DFT results

DFT (PBEsol) gives Pb3ZrTi2O9 (P4/mmm) (at 3 GPa) a theoretical smallest direct gap of 1.578 eV. r2SCAN+D3(BJ)-ATM predicts that monoclinic Cu2SiS3 (Cc) (-1.5% (001) biaxial strain) has a theoretical smallest direct gap of 1.646 eV. When unstrained Cu2SiS3 (Cc) is measured, the band gap is 2.56 eV (powder). HSE06 hybrid DFT gives dicalcium stannate (I4/mmm) a theoretical smallest direct gap of 5.050 eV. In the lab, Ca2SnO4 (Pbam) shows a band gap of 5.05 eV. HSE06 hybrid DFT gives HgZn3SeTe3 (Amm2) a theoretical smallest direct gap of 0.916 eV. DD-PBE0 predicts that RbScS2 (P63/mmc) (at the lattice parameters of CsScS2) has a theoretical smallest direct gap of 3.691 eV. HSE06 hybrid DFT gives Cu3PSe4 (Pmn21) (+3% uniaxial strain along [100]) (remark: doubtful: the result may owe much to the strain of another method's geometry) a theoretical smallest direct gap of 1.093 eV. Experiment gives unstrained Cu3PSe4 (Pmn21) a band gap of 1.35 eV (optical band gap). HSE06 hybrid DFT gives Sr2LaTaO6 (C2/m) (-3% (001) biaxial strain) a theoretical smallest direct gap of 5.322 eV, a strain energy of 16.27 meV per atom and an avg. in-plane stress (+ = tension) of -5.655 GPa. BEEF-vdW predicts that CB4Cl6O (R3m) (P = 1 GPa) has a theoretical smallest direct gap of 4.208 eV.